Simulation summary

With r2SCAN+rVV10, we obtain for MnTl2SnPo4 (space group I-42m) a largest atomic moment of 4.44 μB, a magnetisation of 0.00 T and a lead of parallel spins over the best other order of -19 meV per magnetic atom. With r2SCAN, we obtain for Pd2CuZn (space group Fm-3m, no. 225) (without spin polarization) a density of 10.51 g/cm³, a cohesive energy of 3.81 eV/atom and a states at Fermi level of 0.16 per eV per atom. With r2SCAN, we obtain for LiFe2SbO6 (space group Pmn21, no. 31) a density of 5.24 g/cm³, an energy above competing phases of 28 meV/atom and a cohesive energy of 4.79 eV/atom. Calculations on CdMnBr4 (space group R-3m, no. 166) with PBEsol+DMFT at 600 K, paramagnetic yield a largest instantaneous local moment along one axis by DMFT of 4.88 μB, a paramagnet's largest lasting local moment along one axis by DMFT of 4.9 μB and a gap of the paramagnet by DMFT of 2.9 eV. With r2SCANh, we obtain for defect chalcopyrite zinc aluminum selenide a formation energy of -1.04 eV/atom. With r2SCAN+U, we obtain for Ac2NiVO6 (space group C2/m) a net magnetic moment of 0.30 μB/atom. Calculations on KCuTi2Se4 (space group R-3m, no. 166) with r2SCAN+rVV10 yield a formation energy of -1.14 eV/atom. Calculations on MnVSiO5 (space group Cc, no. 9) with r2SCAN+U yield a formation energy of -2.61 eV/atom. Calculations on CoBe4Al (space group F-43m, no. 216) with HSE06 yield a calculated band gap of 0.64 eV. With HSEsol, we obtain for defect stannite zinc selenogallate a volume of 23.3 Å³/atom. Calculations on RbVN2 (space group I-42d, no. 122) with r2SCAN yield a volume of 17.1 Å³/atom. With PBE, we obtain for SiTe (space group Fm-3m) a formation energy of 0.22 eV/atom. With r2SCAN+rVV10, we obtain for AuIn2AsTe2 (space group C222) a density of 6.64 g/cm³ and a cohesive energy of 3.16 eV/atom. With PBE, we obtain for GaCrS3 (space group Pnma, no. 62) a largest atomic moment of 2.67 μB, a magnetisation of 0.00 T and a lead of parallel spins over the best other order of -12 meV per magnetic atom. With PBE, we obtain for Fe2Ti3Ta2O13 (space group Pm, no. 6) a formation energy of -2.52 eV/atom. With r2SCAN, we obtain for YMnB4 (space group Cmmm, no. 65) a formation energy of -0.65 eV/atom. Calculations on CsRbZrF6 (space group P3m1) with r2SCAN yield a formation energy of -3.68 eV/atom. Calculations on Na3BiO3 (space group P-1) with PBE yield a formation energy of -1.36 eV/atom. With r2SCAN+U+rVV10, we obtain for Ba3Cr2WO9 (space group R-3m, no. 166) a largest atomic moment of 2.25 μB, a magnetisation of 0.00 T and a lead of parallel spins over the best other order of -132.5 meV per magnetic atom. With r2SCAN+rVV10, we obtain for KF (space group Fm-3m) (no spin) a shear modulus of 18.7 GPa and a Young's modulus of 48.1 GPa. Experimentally, KF (Fm-3m) has a shear modulus of 16.4 GPa (single crystal, Voigt-Reuss-Hill average of single-crystal constants) and a Young's modulus of 41 GPa. With r2SCAN+U, we obtain for Ca2CoFeO6 (space group P21/c, no. 14) a volume of 10.7 Å³/atom. With r2SCAN+rVV10, we obtain for strontium diazide (space group I422, no. 97) a formation energy of -0.27 eV/atom. In the lab, Sr(N3)2 (Fddd) shows a formation enthalpy of 6.8 kJ/mol. Calculations on NaAlSe2 (space group I4/mcm, no. 140) with r2SCAN yield a formation energy of -1.21 eV/atom. Calculations on La3Ir2 (space group R-3, no. 148) with r2SCAN yield a calculated band gap of 0.00 eV. With r2SCAN+rVV10, we obtain for Co3H3Te2O12 (space group P1, no. 1) (remark: the magnetic order is undecided) a net magnetic moment of 0.20 μB/atom. With r2SCAN, we obtain for YbPt (space group Pnma) a largest atomic moment of 0.41 μB, a magnetisation of 0.00 T, a size of the spin polarisation at Fermi level of 0.0 % and a lead of parallel spins over the best other order of -1 meV per magnetic atom. With PBE, we obtain for Lu2Hf2BS3 (space group P63/mmc) a density of 9.45 g/cm³, an energy above competing phases of 33 meV/atom, a cohesive energy of 6.02 eV/atom and a states at Fermi level of 0.45 per eV per atom. With G0W0 with the Bethe-Salpeter equation (from r2SCAN), we obtain for BaAlSi5O2N7 (space group P1) an energy of the lowest direct exciton by G0W0 and the Bethe-Salpeter equation of 6.00 eV and a calculated binding energy of the exciton that the optical gap counts of 0.68 eV. Calculations on GaAl(PO4)2 (space group C2, no. 5) with r2SCAN yield a calculated least direct gap of 5.75 eV. With r2SCAN, we obtain for Mn2ReTcO6 (space group R3, no. 146) a largest atomic moment of 4.02 μB, a magnetisation of 0.00 T and a lead of parallel spins over the best other order of -33 meV per magnetic atom. Calculations on K2Pd3S4 (space group Fddd, no. 70) with r2SCAN+rVV10 yield a net magnetic moment of 0.00 μB/atom. With HSE06, we obtain for Cs2LiLuI6 (space group Fm-3m, no. 225) a calculated least direct gap of 4.32 eV.